Q: What does WC give for yttrium germanide (Y5Ge3) [P63/mcm, no. 193] (under 6 GPa pressure)?
A: The density of states within about 0.4 eV of the Fermi energy is 0.631 states/eV per atom.

Task: estimate the r2SCAN result for the Ca-Ag-Al-Ga compound CaAg5AlGa [Cmcm, no. 63].
Answer: density of states within about 0.4 eV of the Fermi energy 0.302 states/eV per atom

Q: What does r²SCAN+rVV10 give for C12O12Ru4S4 [I-43m, no. 217] (under 1.5 GPa pressure)?
A: The V/N is 14.5 A^3/atom.

Q: What does PET-MAD-S 1.6 (machine-learned potential) give for Rb2CaBr2I2 [I4/mmm, no. 139]?
A: The lowest Γ-point phonon frequency excluding acoustic modes (imaginary reported as negative) is 31.69 cm-1.

Q: What does WC give for Cd2HgSe2Te [P3m1, no. 156] (remark: doubtful: it includes the strain energy of another functional's geometry)?
A: The formation energy is -0.34 eV atom⁻¹.

Q: What does r2SCAN give for the Sc-Hf-Co-Zn compound ScHfCoZn [P4mm, no. 99]?
A: The magnetization M is 0.18 μB/atom.

Task: estimate the PBEsol result for ordered Mg0.25Cd0.75Te [P-43m, no. 215].
Answer: bulk elastic modulus 40 GPa

Q: What does OFR2 give for niobium molybdenum arsenide (NbMoAs4) [P2/m, no. 10] (under +1.5% shear between [010] and [001])?
A: The density of states within about 0.4 eV of the Fermi energy is 0.361 states/eV per atom.

Task: estimate the SCAN result for ordered Ge0.875Si0.125 [P-43m, no. 215] (remark: doubtful: it includes the strain energy of another functional's geometry).
Answer: formation energy 0.01 eV atom⁻¹

Task: estimate the r2SCAN result for tetragonal BaWO4 (biaxial ε_∥ = +1%, (100) plane).
Answer: calculated VBM–CBM gap 5.13 eV

Task: estimate the PBEsol result for strontium gold oxide (SrAuO2) [C2/m, no. 12] ([010] axis strained uniaxially by -1%).
Answer: effective mass of electrons 0.48 m₀

Task: estimate the HSE06 result for Li3CrO3H3 [R3, no. 146].
Answer: calculated direct gap E_g,dir 3.209 eV and harmonic average of the effective mass of holes over crystal directions 2.929 m₀

Task: estimate the PET-OMat-S+D3(BJ) (machine-learned potential) result for mercury chloride (HgCl2) [Pnma, no. 62].
Answer: V/N 27.8 A^3/atom
Experiment gives it a volume of 27.37 Å³/atom (diffraction).

Q: What does r2SCAN give for strontium oxide (SrO) [P63/mmc, no. 194] (biaxial ε_∥ = +2%, (11-20) plane)?
A: The onset energy of strong light absorption (abs. coeff. 10/μm) is 4.161 eV, the reflectivity at 589 nm is 10.74 %, the n at 589 nm is 1.975, the imaginary refractive index (589 nm) is 0.000, the n at 193 nm is 1.735 and the imaginary refractive index (193 nm) is 0.784.
Experiment gives unstrained SrO (rock-salt, Fm-3m) a refractive index of 1.87 (at 589 nm).

Task: estimate the r²SCAN+D3(BJ)-ATM result for C16H16N2S4 [P-1, no. 2] (under 4 GPa pressure).
Answer: calculated direct gap E_g,dir 1.776 eV

Q: What does MACE-MPA-0 (machine-learned potential) give for the Ta-Ru-Co-Ga compound TaRuCoGa [P-43m, no. 215]?
A: The shear sound speed (polycrystalline) is 2.791 km/s and the Debye temperature from elastic wave velocities is 386.8 K.